First-principles data

The (11-20) surface of VNiF (R3m) (5.2 Å film) was studied in LDA (remark: doubtful: it includes the strain energy of another functional's geometry), where its specific surface energy equals 1.57 J/m2.
B incorporated on the Si sublattice (B_Si) in α-cristobalite silica (12.5% B) was studied in PBEsol, where its a equals 4.935 Å, its c lattice constant equals 6.784 Å, its mean distance between the dopant and its 4 nearest neighbours equals 1.456 Å and its volumetric strain based on volume per atom equals -5.973 %.
Within PBE, the Al2InP3 (010) surface (Imm2) (5.9 Å film) (remark: doubtful: it includes the strain energy of another functional's geometry) is found to have a specific surface energy of 0.91 J/m2.
the diamond cubic silicon (111) surface (Fd-3m) (12.6 Å film, hydrogen-capped) was studied in PBEsol, where its ionization energy equals 4.75 eV.
Within r²SCAN, the ordered In0.8Ga0.2P (11-20) surface (R3m) (8.3 Å film) is found to have an ionization energy of 5.51 eV.
Within PBEsol, the ordered Cd0.5Hg0.5Se (11-20) surface (P3m1) (8.7 Å film) is found to have an electron affinity of 4.54 eV.
Within MACE-MPA-0 (machine-learned potential), O substituting for N (site 1 of 2) in β-Si3N4 (P63/m) (1 in 16) is found to have a substitution energy of -1.96 eV.
Within LDA, a neutral In-site vacancy (V_In) (site 1 of 3) in Al2GaIn3Sb6 (P3m1) (36-atom cell) (remark: doubtful) is found to have a total spin moment ms of the cell of 0.000 μ_B and a largest on-site spin moment of 0.000 μ_B.
Sr2TiSnO6 (P4/mmm) was studied in PBE, where its mean atomic volume equals 13.1 Å³ per atom.
Within LDA, the rutile-type palladium(II) fluoride (100) surface (12.0 Å film) (remark: doubtful: it includes the strain energy of another functional's geometry) is found to have a specific surface energy of 0.67 J/m2.
the sodium bismuth sulfide (11-20) surface (R-3m) (6.1 Å film) was studied in revPBE, where its calculated direct gap Eg,dir equals 0.616 eV. Experimentally, NaBiS2 (alloy, Fm-3m) has a band gap of 1.4 eV (nanostructure, optical absorption).
The (11-20) surface of wurtzite InSb (P63mc) (4.6 Å film) was studied in HSE06, where its ionization energy equals 5.42 eV. When InSb (F-43m) is measured, the ionisation energy is 4.8 eV (sum of gap and electron affinity).